Formula  Space group  Case  Method  Remark  Result  measured
LuLaO₃  C2/m  +2% uniaxial strain along [100], other dimensions held  r²SCAN  doubtful  hole mass (harmonic mean over directions) 2.199 m_e  -
ilmenite-type NiMnO₃  -  -1.6% biaxial strain in the (11-20) plane  PBE+U  doubtful  hole mass (harmonic mean over directions) 1.374 m_e  -
YInSc₃N₅  R3m  -  revTPSS  -  hole mass (harmonic mean over directions) 0.406 m_e  -
ordered HfSn₀.₅Si₀.₅O₄  Cmm2  +1.5% biaxial strain in the (010) plane, other dimensions held  mBJ  -  hole mass (harmonic mean over directions) 2.485 m_e  -
Bi4S3Te3  -  sheet  GGA-PBEsol  doubtful  hole mass (harmonic mean over directions) 0.742 m_e  -
Tl₂CO₃  C2/m  +4.5% biaxial strain in the (010) plane  AM05  doubtful  hole mass (harmonic mean over directions) 3.247 m_e  -
P2S5  Fdd2  -  GGA-PBEsol  doubtful  hole mass (harmonic mean over directions) 1.325 m_e  -
PbTiSr₂O₆  P4/mmm  -  GGA-PBE  doubtful: the gap is so narrow that the bands may be inverted  hole mass (harmonic mean over directions) 0.551 m_e  -
Hf₂YKO₆  P4/mmm  -  GGA-PBE  doubtful  hole mass (harmonic mean over directions) 1.305 m_e  -
KAu3S2  C2/m  -  r²SCAN  doubtful  hole mass (harmonic mean over directions) 0.373 m_e  -
orthorhombic ZnSiN₂  -  +1.5% uniaxial strain along [100]  optB88-vdW  -  hole mass (harmonic mean over directions) 1.171 m_e; energy relative to the unstrained cell 2.012 meV/atom; uniaxial stress, positive in tension 4.441 GPa  -
ordered AlP₀.₂₅As₀.₇₅  Pmm2  -2.4% biaxial strain in the (001) plane, other dimensions held  GGA-PBE  -  hole mass (harmonic mean over directions) 0.402 m_e  -
NbNa₃O₈  I4̄2m  -2% biaxial strain in the (001) plane  GGA-PBE  -  hole mass (harmonic mean over directions) 5.720 m_e; energy relative to the unstrained cell 4.508 meV/atom; mean in-plane stress, positive in tension -2.704 GPa  -
SnGe₂N₄  Imma  +2% biaxial strain in the (001) plane, other dimensions held  r²SCAN+rVV10  -  hole mass (harmonic mean over directions) 0.712 m_e; energy relative to the unstrained cell 13.20 meV/atom; mean in-plane stress, positive in tension 9.196 GPa  -
cubic PbCsBr₃  -  +2.4% uniaxial strain along [110], other dimensions held  rSCAN  -  hole mass (harmonic mean over directions) 0.209 m_e  unstrained PbCsBr3 (Pnma): hole mass 0.24 m_e (single crystal, angle-resolved photoelectron spectroscopy)
ZnPb₂STe₂  P3m1  -  GGA-PBE  -  hole mass (harmonic mean over directions) 0.522 m_e  -